Computed values

formula  space group  system  functional  remark  result  experiment
ordered Hf₃Ta₀.₅Nb₀.₅C₄  C2/m, No. 12  -1.5% (001) biaxial strain  DFT (r2SCAN)  doubtful  strain energy per atom 10.80 meV atom⁻¹  -
Ca1 Cl1 H1  P4/nmm, No. 129  -  DFT (PBE)  -  density ρ 2.338 g/cc; nearest-neighbor distance averaged over all atoms 2.495 Å; cell parameter a 3.739 Å; average distance from the Ca site to its 4 nearest neighbors 2.297 Å  density 2.45 g/cm³ (PbClF type, 298 K), a = 3.843, c = 6.847 Å (PbFCl type)
Ge1 Sc2 Se2 Te2  I-4m2, No. 119  +1.6% (001) biaxial strain, out-of-plane dimension fixed  DFT (r2SCAN)  -  nearest-neighbor distance averaged over all atoms 2.804 Å; shortest bond length from Te to its first coordination sphere 2.846 Å; longest Te–neighbour distance in the first coordination sphere 2.944 Å  -
alpha-HGaO₂  Pnma, No. 62  uniaxial strain ε = +0.75% along [010]  HSE06@PBE  -  computed electronic band gap 5.3 eV  HGaO2 (Pnma): band gap 4.9 eV (nanostructure, UV-vis absorption)
Ge3 Pb1  P-6m2, No. 187  -  MACE-MPA-0 (machine-learned potential)  -  formation energy 0.2 eV/atom  -
O9 Sn2 Sr3 Zr1  Cmmm, No. 65  -  DFT (PBE)  -  CBM effective mass 0.31 m₀  -
ordered Co₃Ge₀.₅Si₀.₅  P4/mmm, No. 123  -  DFT (PBE)  -  density ρ 8.564 g/cc; nearest-neighbor distance averaged over all atoms 2.471 Å; cell parameter a 3.532 Å; lattice parameter c 7.060 Å; average distance from the Co site to its 12 nearest neighbors 2.497 Å  -
TaNb  P4/nmm  -2% biaxial strain in the (001) plane  PET-OMAD-S (machine-learned potential)  -  average volume per atom 17 Å^3/atom  -
ordered Sc₀.₅Al₀.₅N  P-3m1, No. 164  -  GW (G0W0@PBEsol)  -  computed E_g^dir 2.352 eV  -
As1 Au1 F4  Cmmm, No. 65  -  PET-MAD-S 1.6+D3(BJ) (machine-learned potential)  -  formation energy -1.4 eV/atom  -
Ge2 S5 Sb1 Sc1  -  ultrathin sheet, uniaxial strain ε_xx = +1%, x ∥ shortest lattice vector  DFT (r2SCAN)  doubtful  ionization potential 6.6 eV  -
ordered AlP₀.₅Sb₀.₅  P3m1, No. 156  uniaxial strain ε = -2% along [11-20]  CHGNet 0.3.0 (machine-learned potential)  without LO-TO splitting  highest-frequency Γ mode without LO–TO splitting 358 cm^-1  -
cubic BaZrO3  Pm-3m  +2.4% biaxial strain in the (110) plane, other dimensions held  DFT (PBE)  -  computed E_g^dir 3.191 eV  unstrained BaZrO3 (cubic perovskite, Pm-3m): smallest direct gap 4.86 eV (UV-visible transmittance)
ordered W₀.₂₅Mo₀.₇₅Se₁.₂₅Te₀.₇₅  P3m1, No. 156  -  DFT (r2SCAN)  doubtful: the gap is so narrow that the bands may be inverted  CBM effective mass 0.72 m₀  -
Nb2Mo2SSe7  P3m1  -  GFN1-xTB (tight binding)  -  average volume per atom 19 Å^3/atom  -
cubic GeTe  Fm-3m  -  DFT (PBEsol)  -  formation energy -0.1 eV/atom  GeTe (R3m): formation enthalpy -7.8 kcal/mol (298 K)
wurtzite AlAs  P6₃mc, No. 186  -  DFT (PBE)  -  average volume per atom 24 Å^3/atom  AlAs (F-43m): volume 22.67 Å³/atom (diffraction)
beta-GaSe  P63/mmc  +2% biaxial strain in the (0001) plane  DFT-LDA  -  strain energy per atom 6.757 meV atom⁻¹; mean in-plane normal stress in the tension-positive convention 2.271 GPa  -
Co1 Fe1 Ni1  Imm2, No. 44  uniaxial strain ε = +3% along [010]  revTPSS  -  total magnetic moment per atom 1.6 μ_B/atom  unstrained Fe0.3333Co0.3333Ni0.3333 (alloy, Fm-3m): saturation moment per atom 1.7 μB (5 K, SQUID magnetometry)
Ga1 N2 Y1  P-4m2, No. 115  -  HSE06@PBE  -  computed E_g^dir 2.791 eV  -
Sr2HfSnO6  I4/m  -  DFT (PBE)  -  cell parameter a 5.769 Å; lattice parameter c 8.304 Å; density ρ 6.831 g/cc; nearest-neighbor distance averaged over all atoms 2.188 Å; shortest bond length from Sr to its first coordination sphere 2.636 Å; longest Sr–neighbour distance in the first coordination sphere 2.885 Å  -
Cs1 La1 O6 Zr2  Amm2, No. 38  uniaxial strain ε = -1% along [010]  DFT (PBE)  -  cell parameter a 8.424 Å; cell length b 5.882 Å; lattice parameter c 6.013 Å; density ρ 6.134 g/cc; nearest-neighbor distance averaged over all atoms 2.210 Å; shortest bond length from Cs to its first coordination sphere 2.941 Å  -
C  Fd-3m  -2% uniaxial strain along [001]  non-SCC DFTB (tight binding)  -  average volume per atom 6 Å^3/atom  unstrained C (Fd-3m): volume 5.67 Å³/atom (323 K, diffraction)
Mo2 W5  Fmmm, No. 69  uniaxial strain ε = +1.2% along [010]  DFT (PBEsol)  -  DOS near E_F (about ±0.2 eV) 0.528 states/eV per atom; strain energy per atom 2.436 meV atom⁻¹; tension-positive uniaxial stress 4.248 GPa  -